{"formula": "Tl3YS3", "sg": "P21/m", "xc": "HSE06", "theoretical band gap [eV]": 1.53}
{"formula": "luzonite-type InGa3P4", "xc": "DD-r2SCANH with spin-orbit coupling", "theoretical band gap [eV]": 2.11}
{"formula": "CsZnBi", "sg": "P-6m2", "xc": "r2SCAN+rVV10", "remark": "without spin-orbit coupling", "theoretical band gap [eV]": 0.00}
{"formula": "RbLaSe4", "sg": "P4/nbm", "xc": "HSE06", "theoretical band gap [eV]": 1.59}
{"formula": "wolframite-type ScTaO4", "xc": "an optimally tuned hybrid with spin-orbit coupling", "theoretical band gap [eV]": 6.43}
{"formula": "WGa15Si8Te8", "sg": "C2", "xc": "HSE06", "theoretical band gap [eV]": 0.35}
{"formula": "Ra3Bi2O", "sg": "Cmcm", "xc": "r2SCAN+rVV10", "theoretical band gap [eV]": 0.00}
{"formula": "KLuGe2O6", "sg": "C2/c", "xc": "HSE06", "theoretical band gap [eV]": 5.37}
{"formula": "Cu2NiTeO6", "sg": "I212121", "xc": "r2SCAN+U", "theoretical band gap [eV]": 1.72}
{"formula": "Lu2Au2Sn", "sg": "P4/mbm", "xc": "r²SCAN", "theoretical band gap [eV]": 0.00}
{"formula": "Cu24MnSn3W4S32", "sg": "I-42m", "xc": "r²SCAN", "theoretical band gap [eV]": 0.00}
{"formula": "BaPbI4", "sg": "C2/m", "xc": "HSE06+D3", "theoretical band gap [eV]": 3.28}
{"formula": "Ti16Sn3RuO40", "sg": "P1", "xc": "HSE06", "theoretical band gap [eV]": 2.39}
{"formula": "Cs2AgNbSe4", "sg": "Fddd", "xc": "an optimally tuned hybrid with spin-orbit coupling", "theoretical band gap [eV]": 3.36}
{"formula": "Sr8Ca15ScSb16", "sg": "Cm", "xc": "HSEsol", "theoretical band gap [eV]": 0.37}
{"formula": "zinc-blende GaAs", "sg": "F-43m", "xc": "HSE06", "theoretical band gap [eV]": 1.34, "lab value": "band gap = 1.42 eV (300 K, bulk)"}
{"formula": "Pd8Pt7SnF48", "sg": "R-3", "xc": "r2SCAN0", "theoretical band gap [eV]": 4.64}
{"formula": "ternary skutterudite Ge3Ir2S3", "xc": "HSE06", "theoretical band gap [eV]": 1.59}
{"formula": "Cu2MoO4", "sg": "P-1", "xc": "HSE06", "theoretical band gap [eV]": 1.40}
{"formula": "alpha-Al4SiC4", "xc": "GW (G0W0 from r2SCAN)", "theoretical band gap [eV]": 2.21, "lab value": "band gap = 2.5 eV (hexagonal wurtzite-type Al4SiC4, phase modulated spectroscopic ellipsometry)"}
{"formula": "anti-Ruddlesden-Popper Ca4Sb2O", "sg": "I4/mmm", "xc": "G0W0 with spin-orbit coupling", "theoretical band gap [eV]": 1.95}
{"formula": "tetragonal KHF2", "xc": "r2SCAN+rVV10", "theoretical band gap [eV]": 8.02}
{"formula": "Pr2GeP", "sg": "P21/c", "xc": "HSE06", "remark": "4f levels left out", "theoretical band gap [eV]": 0.00}
{"formula": "Si63C", "sg": "P-43m", "case": "no spin", "xc": "HSE06", "theoretical band gap [eV]": 1.10}
{"formula": "Sm2B4O9", "sg": "P-1", "xc": "HSE06", "remark": "4f levels left out", "theoretical band gap [eV]": 7.23}
{"formula": "Y3SbO6", "sg": "R3", "xc": "HSE06", "theoretical band gap [eV]": 3.71}
{"formula": "Sr2As2O7", "sg": "P-1", "xc": "HSE06", "theoretical band gap [eV]": 5.40}
{"formula": "Os3PtAl4", "sg": "Pmmm", "xc": "r²SCAN", "theoretical band gap [eV]": 0.00}
{"formula": "delafossite CuAlO2", "sg": "R-3m", "xc": "HSE06", "theoretical band gap [eV]": 3.48}
{"formula": "wurtzite-stannite Cu2CdGeS4", "sg": "Pmn21", "xc": "HSE06", "theoretical band gap [eV]": 1.72, "lab value": "band gap = 2.05 eV (orthorhombic wurtzite-like, quoted from earlier experiment)"}
{"formula": "In3AsSe3", "sg": "R3m", "xc": "HSE06", "theoretical band gap [eV]": 1.38}
{"formula": "KNd(SO4)2", "sg": "C2/m", "xc": "r²SCAN", "remark": "4f levels left out", "theoretical band gap [eV]": 6.06}